1. zirconium tin sulfide ZrSnS4 (P2/m), at 2 gigapascals: PET-MAD-S 1.6+D3(BJ) (machine-learned potential) (remark: without LO-TO splitting) highest phonon wavenumber at q = 0 (without LO–TO splitting) 349 cm^-1
2. WMoTe4, sheet, +0.8% biaxial strain in its plane: PET-MAD-S 1.6 (machine-learned potential) (remark: without LO-TO splitting) highest phonon wavenumber at q = 0 (without LO–TO splitting) 273 cm^-1
3. Hg2MgSTe2 (Imm2): DFT-PBEsol (remark: without LO-TO splitting) highest phonon wavenumber at q = 0 (without LO–TO splitting) 323 cm^-1
4. magnesium zinc oxide MgZn4O5 (R3m): rigid-ion Morse (force field) (remark: without LO-TO splitting) highest phonon wavenumber at q = 0 (without LO–TO splitting) 697 cm^-1
5. rock-salt KI, -0.5% strain applied along the [110] axis: DFT-PBEsol (remark: without LO-TO splitting) highest phonon wavenumber at q = 0 (without LO–TO splitting) 100 cm^-1; vs expt.: KI (Fm-3m): highest zone-centre phonon = 101 cm⁻¹ (film, far-infrared transmission)
6. indium sulfide InS, isolated sheet: PET-MAD-S 1.6 (machine-learned potential) (remark: without LO-TO splitting) highest phonon wavenumber at q = 0 (without LO–TO splitting) 292 cm^-1
7. AuBO2 (P3m1): DFT-r2SCAN (remark: without LO-TO splitting) highest phonon wavenumber at q = 0 (without LO–TO splitting) 1511 cm^-1
8. YAlO3 (R-3c): SevenNet-0+D3(BJ) (machine-learned potential) (remark: without LO-TO splitting) highest phonon wavenumber at q = 0 (without LO–TO splitting) 758 cm^-1